DFT results

* calcium dihydroxide (space group P-3m1, trigonal): PBE+D3 isotropic shear modulus 23.2 GPa, isotropic Young's modulus 58.2 GPa, isotropic Poisson's ratio 0.254, elastic constant C11 106 GPa, elastic constant C12 33.4 GPa, elastic constant C13 13.6 GPa; vs lab value: shear modulus = 21.2 GPa (single crystal, Brillouin scattering), Young's modulus = 51.4 GPa (single crystal, Brillouin scattering), Poisson's ratio = 0.23 (single crystal, Brillouin scattering), C11 = 102.8 GPa (single crystal, Brillouin scattering), C12 = 32.1 GPa (single crystal, Brillouin scattering), C13 = 8.4 GPa (single crystal, Brillouin scattering)
* MAX-phase GaTi2N: r2SCAN+D4 isotropic shear modulus 123 GPa, isotropic Young's modulus 299 GPa, isotropic Poisson's ratio 0.215, elastic constant C11 333 GPa, elastic constant C12 83.7 GPa, elastic constant C13 108 GPa